compound & space group & case & functional & remark & result & experiment \\
\hline
Sc3NaSe4 & P6_3/mmc, hexagonal & - & r²SCAN+rVV10 & - & calculated energy band gap 0.00 eV & - \\
Gd2Hg & Pnma & - & r²SCAN+rVV10 & - & Wulff-averaged surface energy 1.18 J m⁻²; Wulff area ratio A_{hkl}/A_total for the dominant form 18 %; flatness of the equilibrium crystal shape 1.004; elongation of the crystal's equilibrium form 1.02; Wulff shape sphericity Ψ 0.96; formation energy of a 5 nm nanoparticle -0.156 eV/atom & - \\
braunite Mn7SiO12 & - & - & r²SCAN+U & - & calculated minimum direct energy gap 0.57 eV & - \\
Zr2ON2 & C2/m, monoclinic & - & QSGW with the vertex & - & bandgap E_g (QSGW + vertex) 3.30 eV; smallest direct gap in vertex-corrected quasiparticle self-consistent GW 3.57 eV & - \\
Bi3ErO6 & R-3, rhombohedral & - & HSE06 & 4f levels left out & calculated minimum direct energy gap 3.61 eV & - \\
Ti3CaO7 & Pnma, orthorhombic & vanadium substitutional on titanium & the study of a defect in HSE06 (with r²SCAN's lattice and size correction) & - & E_C − E_D (HSE06) 2.61 eV; distance of the deepest charge transition level from the closer band edge, calculated with HSE06 2.20 eV & - \\
orthorhombic ZnGeN2 & Pna2_1, orthorhombic & elements: metals & r²SCAN & - & minimum anti-site pair energy 1.96 eV & - \\
ZnCN2 & R-3m, rhombohedral & - & r²SCAN+rVV10 & - & average volume per atom 10.5 Å^3/atom & ZnCN2 (I-42d): volume = 13.16 Å³/atom (293 K, diffraction) \\
Cd3Cs2Te4 & Ibam, orthorhombic & v_Te⁰ center, at the Te-rich extreme & r²SCAN+rVV10 & - & E_f 2.23 eV & - \\
CuMnVO4 & Cmcm & - & r²SCAN+U & - & net magnetization 0.00 Bohr magnetons per atom & - \\
SmNaF4 & P1, triclinic & - & r²SCAN & - & formation enthalpy -4.01 eV/atom & - \\
Al2BiAs & I-42d & - & r²SCAN+rVV10 & - & volumetric mass density 5.23 g/cc; atomization energy per atom 3.53 eV/atom & - \\
CuNaS2 & P2_1/c, monoclinic & - & r²SCAN & - & r2SCAN electronic dielectric constant 5.70 & - \\
ordered MoTe1.5Se0.5 & P6_3/mmc, hexagonal & - & r²SCAN+rVV10 & - & net magnetization 0.00 Bohr magnetons per atom & - \\
Rb4SrI6 & R-3c & - & HSE06 & - & calculated energy band gap 4.80 eV & - \\
(010)-oriented Al2AuTm surface & Cmcm, orthorhombic & - & r²SCAN & - & electron work function 4.43 eV & - \\
(100)-oriented Bi7Ni8CrY8 surface & F-43m, cubic & - & r²SCAN & - & surface energy per unit area 1.13 J m⁻² & - \\
(110)-oriented ordered Cd0.5Zn0.5Se surface & I-42d, tetragonal & - & r²SCAN & - & ionization potential (IP) 5.97 eV & - \\
Ta7B4C4 & Immm & (001) surface & r²SCAN & - & surface energy per unit area 1.67 J m⁻² & - \\
Ga2NiZr6 & P-62m, hexagonal & - & r²SCAN+rVV10 & - & shear modulus of elasticity 57 GPa; Young's modulus of elasticity 146 GPa & - \\
TiCoSi & Pnma & (101) surface & RPBE & - & RPBE-calculated nitrogen adsorption energy ΔE_N* -1.38 eV & - \\
(211)-oriented Cu3As surface & Pm-3m, cubic & - & r²SCAN & - & surface energy per unit area 0.90 J m⁻² & - \\
Al2Mg2Se5 & P-3m1, trigonal & - & rev-vdW-DF2 & - & average volume per atom 23.4 Å^3/atom & - \\
SiSe & Cmc2_1, orthorhombic & - & rev-vdW-DF2 & - & calculated minimum direct energy gap 0.75 eV & - \\
SrSi2O5 & Cmce & - & r²SCAN & - & shear modulus of elasticity 82.6 GPa; Young's modulus of elasticity 207 GPa & - \\
Zn2Na2Se3 & C2/c, monoclinic & - & r²SCAN+rVV10 & - & volumetric mass density 4.30 g/cc; energy relative to competing phases 8 meV atom⁻¹; atomization energy per atom 2.99 eV/atom & - \\
(110)-oriented Zn2BaSi2O7 surface & Cmcm, orthorhombic & - & G0W0@r²SCAN, with the vacuum from r²SCAN & about 1.4 eV less on a face of like energy & G0W0 electron affinity of the most stable surface 2.52 eV; E_vac − E_VBM (G0W0, lowest-energy surface) 8.95 eV & - \\
Cd4Ag7LiGe4S16 & P1, triclinic & - & r²SCANh & - & average volume per atom 22.8 Å^3/atom & - \\
Dy3CoO6 & Cmc21 & - & r²SCAN & - & formation enthalpy -3.23 eV/atom & - \\
Rh8AgK7Rb16Cl48 & P-3m1, trigonal & - & HSEsol & - & net magnetization 0.00 Bohr magnetons per atom & - \\
Co6ZrY & R3m, rhombohedral & - & r²SCAN & - & formation enthalpy -0.13 eV/atom & - \\
TaFeSr2O6 & P2_1/c, monoclinic & - & r²SCAN+U & - & formation enthalpy -3.02 eV/atom & - \\